Calculated properties

In the lab, Al0.2Ga0.8N (alloy, P63mc) shows a band gap of 3.81 eV (film, photoluminescence peak). Calculations on Ga4AlN5 in I-4 with r2SCANh yield a calculated electronic band gap of 3.45 eV.
With r²SCAN, we obtain for monoclinic (CH4O)(Cl2) in P21 a total magnetic moment per atom of 0.00 μB/atom.
Calculations on monoclinic Mo2O5 in C2/c with r2SCAN+U yield a spin polarisation of the current along its most favourable direction of 0.0 %, a maximum altermagnetic spin splitting of 0.00 eV, a mean altermagnetic spin-splitting energy ⟨ΔE⟩ of 0.000 eV and an E(lowest non-altermagnetic order) − E(lowest altermagnetic order) of -202.5 meV per magnetic atom.
With the learned potential PET-OMat (on structures that it relaxed and DFT didn't), we obtain for hexagonal Cl6Na3V in P63/mcm (ion: Na, by: vacancy) a sodium vacancy migration energy Em (machine-learning interatomic potential) of 0.34 eV and a MLIP migration energy for three-dimensional vacancy-mediated Na diffusion of 0.34 eV.
With r²SCAN, we obtain for BaGaGeH in P3m1 a theoretical density of 5.48 g/cc and an energy above the lowest-energy combination of other phases of -33 meV/atom.
With GGA-PBE, we obtain for orthorhombic CuLa2NiZn4 in Amm2 a bulk modulus B of 69 GPa.
With r²SCAN, we obtain for AlB2-type Ni2Th a theoretical density of 10.68 g/cc, a cohesive energy of 5.45 eV per atom and a DOS at EF of 1.08 per eV per atom.
Calculations on Si3P4S12 in I-43d with r2SCANh yield a calculated electronic band gap of 3.68 eV.
When I2Zr (α (β-MoTe2 type), P21/m) is measured, the band gap is 0.1 eV (approximate, electrical). With r2SCAN+D3, we obtain for trigonal I2Zr in P31m a calculated electronic band gap of 0.53 eV.
Calculations on tetragonal O4RbRe in I41/a with G₀W₀@r2SCAN yield a calculated minimum direct gap minus fundamental gap from G0W0, excluding exciton binding of 0.00 eV.
Calculations on tetragonal GeMnTe4Tl2 in I-42m with GGA-PBE yield a calculated minimum direct band gap of 0.43 eV.
Calculations on Sr2BiAlO6 in R-3 with r²SCAN yield a V/N of 12.5 Å^3/atom.
With GGA-PBE, we obtain for orthorhombic Hf2KNO3 in Cmcm a calculated minimum direct band gap of 2.53 eV.
With r²SCAN, we obtain for KIr2P2 in I4/mmm a V/N of 20.2 Å^3/atom.
With r2SCAN+U, we obtain for monoclinic Mn6Na5O36Pd12 in Cm a V/N of 12.9 Å^3/atom.
Experimentally, LiZnVO4 (spinel, Fd-3m) has a density of 4.34 g/cm³ (high-pressure spinel form, X-ray density). With r²SCAN, we obtain for LiZnVO4 in Pc a theoretical density of 3.44 g/cc, an energy above the lowest-energy combination of other phases of 39 meV/atom and a cohesive energy of 5.01 eV per atom.
Experimentally, BaCO3 (Pnma) has a formation enthalpy of -1216.3 kJ/mol (witherite, 298 K). With GGA-PBE, we obtain for witherite (BaCO3) in Pnma a ΔHf of -2.26 eV per atom.
With r2SCAN+U, we obtain for Li2Y2MoO5 in C2/c a ΔHf of -2.75 eV per atom.
Calculations on BaSrTc2O6 in P4/mmm with HSE yield a ΔHf of -2.27 eV per atom.
Calculations on orthorhombic Cl4Li2Mn in Imma with r2SCAN+U yield a theoretical density of 2.42 g/cc and an energy above the lowest-energy combination of other phases of -5 meV/atom.
With r²SCAN, we obtain for orthorhombic N2TiZn in Pmc21 a bulk modulus B of 172 GPa.
Calculations on hexagonal RuScSn in P-62m with r²SCAN yield a theoretical density of 7.90 g/cc, an energy above the lowest-energy combination of other phases of 13 meV/atom, a cohesive energy of 5.10 eV per atom and a DOS at EF of 0.56 per eV per atom.
With PBEsol+DMFT at 600 K with a fixed double counting, we obtain for orthorhombic FeHfSi in Pnma a share of the density of states projected onto magnetic ions at the poorer gap edge in dynamical mean-field theory (0 if there is no gap or a wide band sets it) of 0.0 %.
Calculations on triclinic ClI3Pt in P-1 with r2SCAN+rVV10 yield a theoretical density of 6.24 g/cc, an energy above the lowest-energy combination of other phases of 13 meV/atom and a cohesive energy of 2.65 eV per atom.
With r²SCAN, we obtain for cubic Cs2F6KY in Fm-3m a total magnetic moment per atom of 0.00 μB/atom.
With r2SCAN+U fit to orders, Monte Carlo, we obtain for rhombohedral Ba2FeMnO6 in R-3m (transition: Curie) a Curie temperature from energy mapping of 79 K.
With r2SCAN+rVV10, we obtain for AgScTiSe4 in Imma a ΔHf of -1.26 eV per atom.
With r²SCAN, we obtain for YPdSi in Pnma a theoretical density of 6.58 g/cc, an energy above the lowest-energy combination of other phases of 22 meV/atom, a cohesive energy of 5.33 eV per atom and a DOS at EF of 0.46 per eV per atom.
With r2SCAN+U, we obtain for trigonal AlCo2Na3O6 in P-3m1 a V/N of 9.3 Å^3/atom.
Calculations on trigonal Mn2NiO6 in P-31m with r2SCAN+U yield a largest local moment of 2.68 Bohr magnetons, a net magnetization of 0.71 T and a min(E_non-FM) − EFM of 1 meV per magnetic atom.
With r²SCAN, we obtain for BHf2Se MAX phase a modulus of rigidity (G) of 108.8 GPa and an E-modulus of 261 GPa.
Calculations on trigonal Be2CNSc in P3m1 with diffusion Monte Carlo on cohesion (with LDA's fixed nodes, against r2SCAN+rVV10) yield a DMC correction to E_coh of -0.33 eV per atom.